How well do first-principles methods describe rutile SnO2?

Volume: calculated: SOGGA 12.15 Å³/atom; DFT (PBEsol) 12.21 Å³/atom; r²SCAN+rVV10 12 Å³/atom; r²SCAN0 11.78 Å³/atom; HSE06 hybrid DFT 12.02 Å³/atom; DFT (PBE) 12.62 Å³/atom; r²SCAN, at 300 K with vibrations 12.17 Å³/atom; r2SCAN meta-GGA 12.09 Å³/atom; DFT-LDA 11.89 Å³/atom; RPBE+D3 12.58 Å³/atom; SevenNet-l3i5 (machine-learned potential) 12.61 Å³/atom; revPBE+D3(BJ) 12.52 Å³/atom; PET-OMat-S+D3(BJ) (machine-learned potential) 12.42 Å³/atom; PBEsol, at 300 K with vibrations, on the crystal relaxed again in that 12.27 Å³/atom | measured: 11.92 Å³/atom (diffraction); 11.91 Å³/atom (diffraction); 11.92 Å³/atom (diffraction)
Lattice constant c: calculated: DFT (PBEsol) 3.213 Å; LAK 3.229 Å; PBE+D3 3.23 Å; DFT (PBE) 3.239 Å; optB86b-vdW 3.229 Å; PBE0 3.189 Å; HSE06+D3 3.179 Å; vdW-DF3-opt2 3.229 Å; HSEsol 3.172 Å; DFT-LDA 3.194 Å; r2SCAN meta-GGA 3.201 Å; HSE06 hybrid DFT 3.189 Å; optB88-vdW 3.239 Å; vdW-DF2 3.298 Å | measured: 3.187 Å (tetragonal); 3.186 Å (rutile, low temperature); 3.18 Å (powder, room-temperature XRD); 3.188 Å (rutile)
Static dielectric constant: calculated: revPBE 13.3; PBE0 11; HSE06+D3 10.8; BLYP 13.5; r2SCAN meta-GGA 11.1; DFT (PBE) 13; DFT-LDA 12; r²SCAN+rVV10 11.1; PBE+D3 12.7; RPBE 13.5; HSEsol 10.8; HSE06 hybrid DFT 11; DFT (PBEsol) 12.5; revPBE+D3 12.7 | measured: 12.5; 14 (cassiterite, natural mineral, dielectric-liquid separation method); 9 (ceramic)
Poisson's ratio: calculated: PBE0 0.294; revPBE+D3 0.299; MACE-MPA-0 (machine-learned potential) 0.29; PBE+D3(BJ) 0.297; HSE06 hybrid DFT 0.293; DFT (PBEsol) 0.3; r2SCAN meta-GGA 0.295; CHGNet 0.3.0 (machine-learned potential) 0.334; DFT-LDA 0.307; B3LYP 0.284; DFT (PBE) 0.289; MACE-MPA-0+D3(BJ) (machine-learned potential) 0.298; PET-OMAD-S (machine-learned potential) 0.379; vdW-DF2 0.282 | measured: 0.29 (single crystal, Voigt-Reuss-Hill average of ultrasonic elastic constants); 0.294 (rutile, 298 K, Hill average from single-crystal constants, ultrasonic pulse); 0.291 (polycrystal, 293 K)
C33: calculated: PBE0 456 GPa; MS2 395 GPa; DFT (PBE) 374.7 GPa; r²SCAN+rVV10 443 GPa; HSE06+D3 467 GPa; PET-MAD-S 1.6 (machine-learned potential) 424.6 GPa; DFT (PBEsol) 402.8 GPa; PBE+D3 355.3 GPa; LAK 414 GPa; r²SCAN0 490 GPa; rVV10 363 GPa; DFT-LDA 428.5 GPa; r2SCAN meta-GGA 437.2 GPa; HSE06 hybrid DFT 450.8 GPa | measured: 449.6 GPa (single crystal); 449 GPa (single crystal, ultrasonic pulse superposition)
Cohesive energy: calculated: DFT (PBE) 4.75 eV/atom; r2SCAN meta-GGA 4.85 eV/atom; r²SCAN+rVV10 5.01 eV/atom; RPA, on the r²SCAN structure 4.68 eV/atom; the RPA on formation and cohesion (on r²SCAN's orbitals) 4.68 eV/atom; diffusion Monte Carlo, on the r²SCAN structure 5.01 eV/atom; AFQMC, on the r²SCAN structure 4.89 eV/atom; AFQMC on cohesion (with the RPA's size correction) 4.89 eV/atom | measured: 4.76 eV per atom (heats of formation); 4.77 eV per atom (tetragonal, atomization enthalpy at 298 K, thermochemical cycle)
Band gap: calculated: evGW0 3.26 eV; GW (G0W0@r²SCAN) 3.03 eV; DFT (PBE) 0.79 eV; DFT (PBEsol) 0.88 eV; DFT-LDA 0.92 eV; mBJ 2.66 eV; PBE0 3.41 eV; optB86b-vdW+SOC 1.10 eV; GW (G0W0@PBEsol) 2.43 eV; HSE06 hybrid DFT 2.84 eV; GW (G0W0@PBE) 2.37 eV; GW (G0W0@LDA) 2.70 eV; QSGW 4.08 eV; GLLB-SC 3.02 eV | measured: 3.6 eV (n-type)
Grüneisen parameter at 300 K: calculated: DFT (PBEsol) 0.815; PET-OMAD-S (machine-learned potential) 0.828; r2SCAN meta-GGA 0.805 | measured: 0.88; 0.892 (rutile, 298 K, thermodynamic, from measured expansion, bulk modulus and heat capacity)
Electron mass: calculated: mBJ 0.287 m_e; PBEsol+SOC 0.179 m_e; PBEsol+U 0.179 m_e; DFT (PBEsol) 0.177 m_e; HSE06 hybrid DFT 0.229 m_e; PBE+rVV10L 0.179 m_e; TASK 0.254 m_e; r2SCAN meta-GGA 0.216 m_e; SCAN+rVV10 0.213 m_e; DFT-LDA 0.183 m_e; optB86b-vdW 0.173 m_e; GLLB-SC 0.249 m_e; DFT (PBE) 0.165 m_e; r²SCAN+rVV10, without spin-orbit coupling, over all directions 0.22 m_e | measured: 0.3 m_e (density-of-states); 0.24 m_e (rutile)
Transverse speed of sound: calculated: DFT-LDA 3.63 km/s; BEEF-vdW 3.57 km/s; DFT (PBEsol) 3.585 km/s; DFT (PBE) 3.565 km/s; LDA+U 3.304 km/s; optB86b-vdW 3.57 km/s; optB88-vdW 3.56 km/s; revPBE+D3 3.52 km/s; r2SCAN meta-GGA 3.78 km/s; MACE-MPA-0 (machine-learned potential) 3.564 km/s; BLYP 3.56 km/s; MS2 3.66 km/s; rVV10 3.5 km/s; HSE06 hybrid DFT 3.809 km/s | measured: 3.4 km/s (cassiterite); 3.75 km/s (polycrystal, ultrasonic)